Computed values

formula  space group  system  experimental value  method  remark  result
trigonal Nb4W2Mo3  P-3m1  ε_biax = +0.5% in the (0001) plane  -  r2SCAN  -  E_strained − E_unstrained 0.827 meV atom⁻¹; average in-plane stress (tensile positive) 1.527 GPa
NiAs-type AlAs  P63/mmc  -2% biaxial strain in the (0001) plane  -  r2SCAN+D3(BJ)  doubtful  E_strained − E_unstrained 7.299 meV atom⁻¹
SnSi4C  Imm2  -3.6% biaxial strain in the (001) plane  -  LDA  doubtful  E_strained − E_unstrained 26.28 meV atom⁻¹
cubic Mn4Ru8SbAs3  Pm-3m  -  -  PBEsol+SOC  -  total magnetic moment per atom 1.0 μB per atom
Ir3Fe3Pd  Cmcm  at 3 GPa  -  r2SCAN  -  N(E) within ~0.4 eV of EF 0.863 states/eV per atom; largest single-site spin moment (m_max) 3.147 μ_B
tetragonal SeO2 (selenium dioxide)  P42/mbc  -  refractive index = 1.76 (at 589 nm)  Hartree-Fock  -  absorption edge at α = 10 μm⁻¹ 13.49 eV; 589 nm reflectivity 5.365 %; optical constant n at 589 nm 1.603; optical extinction coefficient at a wavelength of 589 nm 0.000; optical constant n at 193 nm 1.667; optical extinction coefficient at a wavelength of 193 nm 0.000
AgCuIn  I4/mmm  -  -  LDA  -  N(E) within ~0.2 eV of EF 0.390 states/eV per atom
tetragonal Nb2MoCo  P4/mmm  -  -  PBEsol  -  ΔEf -0.1 eV per atom
triclinic C18H10Cl2O2S2  P-1  at 0.5 GPa  C18H10Cl2O2S2 (P-1) at ambient pressure: optical gap = 2.08 eV (295 K, optical spectroscopy)  TASK  -  calculated lowest direct bandgap 1.608 eV
monoclinic CuP2WSe6  C2  -  -  r2SCAN+rVV10  doubtful: a missing or small moment may come from starting with too little spin, or none  volume 22 Å³/atom
cubic SnS2 (tin disulfide)  Fd-3m  at 1 GPa  SnS2 (α) at ambient pressure: density = 4.5 g/cm³  HSE06  -  unit-cell parameter a 10.34 Å; D_calc 4.395 g/cc; average nearest-neighbour interatomic distance 2.556 Å; shortest Sn nearest-neighbour distance 2.556 Å; longest Sn–neighbour distance in the first coordination sphere 2.556 Å; ΔV/V0 -2.137 %
rhombohedral Zr4VO3N2  R-3m  -  -  MS-B86bl  doubtful: it includes the strain energy of another functional's geometry  ΔEf -1.9 eV per atom